Simulation summary

crystal & symmetry & system & lab value & functional & remark & result \\
\hline
Ge2Sb2SeTe4 & Cm & -1.5% biaxial strain in the (010) plane & - & MACE-MPA-0 (machine-learned potential) & - & volume 31.1 Å³/atom \\
Mg3Cd4HgSe8 & Pm & +2% biaxial strain in the (010) plane, other dimensions held & - & B3LYP & - & calculated smallest direct gap 2.080 eV \\
MnN2Na4S & P4/mmm, tetragonal & - & - & DFT-LDA & - & density of states within about 0.2 eV of the Fermi level 0.236 states/eV per atom \\
Li2CuBr3 & P-3m1 & - & - & PBE+D3(BJ) & doubtful & hole mass (harmonic mean over directions) 1.808 m_e \\
HfS2Se2Zr & - & sheet, +2% in-plane biaxial strain & - & HSE03 & - & electron affinity 4.95 eV \\
zinc-blende GaP & F-43m, cubic & - & band gap = 2.24 eV (p-type) & GW (G₀W₀@PBE) & - & calculated band gap 2.22 eV \\
Al5As4GaSb2 & P1, triclinic & - & - & DFT-LDA & - & mean electron effective mass 0.07 m_e \\
ordered MnSe0.25Te0.75 & P4mm, tetragonal & - & - & DFT-LDA & not the ground state & density of states within about 0.2 eV of the Fermi level 0.764 states/eV per atom; spin polarisation near the Fermi level 52.11 %; largest spin moment on one atom 1.520 μB \\
ordered Ge0.25Si0.75 & Cm, monoclinic & [001] axis strained uniaxially by +2% & - & GFN1-xTB (tight binding) & doubtful: the gap is so narrow that the bands may be inverted & mean electron effective mass 0.35 m_e \\
Se4SnTa & P-3m1, trigonal & - & - & r²SCAN+rVV10 & - & formation energy -0.64 eV/atom \\
C3GeRu4 & R3m, rhombohedral & - & - & DFT (PBEsol) & - & density of states within about 0.2 eV of the Fermi level 0.634 states/eV per atom \\
wurtzite CdO & - & - & CdO (Fm-3m): volume = 12.94 Å³/atom (diffraction) & DFT-LDA & - & volume 15.8 Å³/atom \\
In2GaTe2Se & Immm & - & - & DFT (PBEsol) & - & density of states within about 0.2 eV of the Fermi level 0.356 states/eV per atom \\
anatase TiO2 & I41/amd & +1.5% shear strain between [110] and [001] & unstrained TiO2 (anatase, I41/amd): smallest direct gap = 3.5 eV & GFN1-xTB (tight binding) & - & calculated smallest direct gap 1.789 eV \\
cubic perovskite CdCl3Cs & - & biaxial ε_∥ = +1.5%, (001) plane & unstrained CdCl3Cs (Pm-3m): volume = 28.12 Å³/atom (diffraction) & DFT (PBEsol) & - & volume 28.9 Å³/atom \\
ordered Al0.75In0.25 & I4/mmm, tetragonal & biaxial ε_∥ = +2%, (001) plane & - & DFT (PBEsol) & - & density of states within about 0.2 eV of the Fermi level 0.418 states/eV per atom; mean Fermi velocity 13.37 10⁵ m/s \\
BrF3 & Cmc21 & - & - & GW (G₀W₀@PBE) & - & calculated smallest direct gap 5.585 eV \\
AuCoNa4O5 & Cmcm, orthorhombic & - & - & PBE+U & - & formation energy -1.47 eV/atom \\
ordered In0.5Al0.5P & R-3m, rhombohedral & - & - & DFT-LDA & - & volume 18.0 Å³/atom \\
2H-S2W & P6_3/mmc, hexagonal & - & formation enthalpy = -0.8962 eV/atom (thermochemical tables) & vdW-DF-cx & - & formation energy -1.03 eV/atom \\
MoS2 & - & sheet, +3% uniaxial strain along the shortest lattice vector & - & PW91 & - & ionization energy 5.93 eV \\
MoSSeTe2W & Pmn2_1, orthorhombic & biaxial ε_∥ = +3.6%, (010) plane & - & PBE+D3(BJ) & - & lattice constant a 3.468 Å; lattice constant b 13.09 Å; lattice constant c 5.955 Å; density 7.935 g/cm³; mean distance to the nearest neighbour 2.569 Å; shortest distance from Mo to its first shell of neighbours 2.434 Å \\
GaSb & - & sheet, keeping the AlSb lattice & - & DFT (r2SCAN) & doubtful & density of states within about 0.2 eV of the Fermi level 0.389 states/eV per atom \\
cubic O3PbTi & Pm-3m, cubic & - & - & PBE0 & - & calculated band gap 3.39 eV \\